rock-salt FeO, relaxed from the rocksalt structure; BLYP; density of states within about 0.2 eV of the Fermi level 0.650 states/eV per atom; mean Fermi velocity 3.077 10⁵ m/s; spin polarisation near the Fermi level -98.95 %; largest spin moment on one atom 3.600 μB; vs experiment: ordered moment = 4.03 μB (for Fe, for the composition Fe₀.₉₉O, at 8 K, by neutron diffraction, on a powder)
tetragonal BaTiO3 (space group P4mm), -1% biaxial strain in the (100) plane; rigid-ion Morse (force field) (remark: doubtful); energy relative to the unstrained cell 1.718 meV/atom; mean in-plane stress, positive in tension -2.177 GPa
monoclinic ordered Ga$_{0.5}$Al$_{1.5}$BAs$_{3}$ (space group #8), biaxially strained by -1.5% in the (001) plane; PET-OMat-S (machine-learned potential); energy relative to the unstrained cell 4.467 meV/atom; mean in-plane stress, positive in tension -2.453 GPa
rhombohedral LaYAl$_{2}$O$_{6}$ (space group #155), biaxially strained by -0.75% in the (10$\bar{1}$0) plane; MACE-MPA-0 (machine-learned potential); volume 11 Å³/atom
rhombohedral ZrTi$_{2}$Nb$_{2}$N$_{5}$ (space group #160); PBEsol; density of states within about 0.2 eV of the Fermi level 0.396 states/eV per atom
trigonal ordered Si$_{0.5}$Ge$_{0.5}$ (space group #164); Tersoff (force field); volume 21 Å³/atom
monoclinic Pb$_{3}$Ti$_{2}$SnO$_{9}$ (space group #6), biaxially strained by -1% in the (001) plane; PBEsol; theoretical smallest direct gap 2.206 eV
tetragonal CsGeClI$_{2}$ (space group #123); PBEsol; bulk modulus 24 GPa
trigonal ordered MoS$_{0.25}$Se$_{1.75}$ (space group #156), biaxially strained by -3.6% in the (0001) plane; LDA; theoretical band gap 0.6 eV
orthorhombic TaVO$_{5}$ (space group #26), at the lattice parameters of TaNbO$_{5}$; LDA+U; hole mass (harmonic mean over directions) 4.133 m_e
rhombohedral NaScF$_{4}$ (space group #166); r2SCAN (remark: doubtful); hole mass (harmonic mean over directions) 2.694 m_e
orthorhombic AgCuIn$_{2}$ (space group #47); PBE; density of states within about 0.2 eV of the Fermi level 0.307 states/eV per atom; mean Fermi velocity 10.38 10⁵ m/s
tetragonal ordered Sc$_{0.5}$Al$_{0.5}$N (space group #123), -1% uniaxial strain parallel to [100]; B3LYP; theoretical band gap 2.2 eV
tetragonal La$_{3}$In$_{4}$Ge (space group #140), (110) biaxial strain, ε$_{∥}$ = +1.5%, ε$_{⊥}$ = 0; PBEsol; mean distance to the nearest neighbour 3.039 Å; shortest distance from In to its first shell of neighbours 2.949 Å; longest distance from In to its first shell of neighbours 3.542 Å
MgZnO2 (space group P3m1), -0.8% biaxial strain in the (0001) plane; PBE; strain normal to the (0001) plane 0.792 %
monoclinic ordered Zr$_{0.125}$Ti$_{0.875}$N (space group #10); MACE-MPA-0 (machine-learned potential) (remark: without LO-TO splitting); highest zone-center phonon frequency 591 cm-1
Cd4ZnTe5 (space group R3m); Stillinger-Weber (force field) (remark: without LO-TO splitting); highest zone-center phonon frequency 260 cm-1
monoclinic PdNi$_{3}$Ge$_{2}$Si$_{2}$ (space group #6), biaxially strained by -1% in the (001) plane; PET-MAD-S 1.6 (machine-learned potential); energy relative to the unstrained cell 1.939 meV/atom; mean in-plane stress, positive in tension -2.271 GPa
In3Ga2Al3N8 (space group P3m1), +2.4% uniaxial strain along [11-20], other dimensions held; SevenNet-0 (machine-learned potential); energy relative to the unstrained cell 5.975 meV/atom; uniaxial stress, positive in tension 6.078 GPa
orthorhombic EuPrAg$_{5}$Si (space group #63); PBE+U (remark: 4f levels left out); theoretical gap between filled and empty bands at the mesh's k-points, which can be wider than the band gap (0 if under 0.1 eV) 0.00 eV
hexagonal MoReTe$_{4}$ (space group #187), under 6 GPa; LDA; density of states within about 0.2 eV of the Fermi level 0.586 states/eV per atom
monoclinic ordered Sc$_{0.25}$In$_{0.75}$N (space group #6); r2SCAN; volume 15 Å³/atom
rhombohedral ordered Ge$_{2.5}$Si$_{0.5}$N$_{4}$ (space group #166); PBEsol; formation energy -0.3 eV/atom
tetragonal ordered PbHf$_{0.5}$Zr$_{0.5}$O$_{3}$ (space group #123), at the lattice parameters of Pb$_{2}$HfTiO$_{6}$; PBE; hole mass (harmonic mean over directions) 0.439 m_e
tetragonal HfWO$_{5}$ (space group #107); PET-OMAD-S (machine-learned potential); lowest optical phonon at the zone centre (negative if imaginary) -167.8 cm⁻¹
Pb2HgSeTe2 (space group P-3m1); LDA (remark: doubtful); density of states within about 0.2 eV of the Fermi level 0.130 states/eV per atom
cubic PbCaZrHfO$_{6}$ (space group #216); PBE; formation energy -2.9 eV/atom
monoclinic Ge$_{5}$Si$_{9}$ (space group #8), shear strain of +3.6% between the [001] and [010] directions; Tersoff (force field); energy relative to the unstrained cell 5.533 meV/atom; shear stress 2.358 GPa
trigonal ordered Cd$_{0.75}$Zn$_{0.25}$Se (space group #156); revTPSS; theoretical band gap 0.9 eV
orthorhombic NaFe$_{5}$F$_{12}$ (space group #65); PBE+U; volume 13 Å³/atom
orthorhombic CoB (space group #62), -3.6% uniaxial strain parallel to [100]; SevenNet-l3i5 (machine-learned potential); volume 8 Å³/atom; vs experiment: unstrained CoB (Pnma): volume = 7.86 Å³/atom (diffraction)
cubic ordered Ni$_{2}$Si$_{0.5}$Ge$_{0.5}$O$_{4}$ (space group #216); PBE; mean electron effective mass 0.81 m_e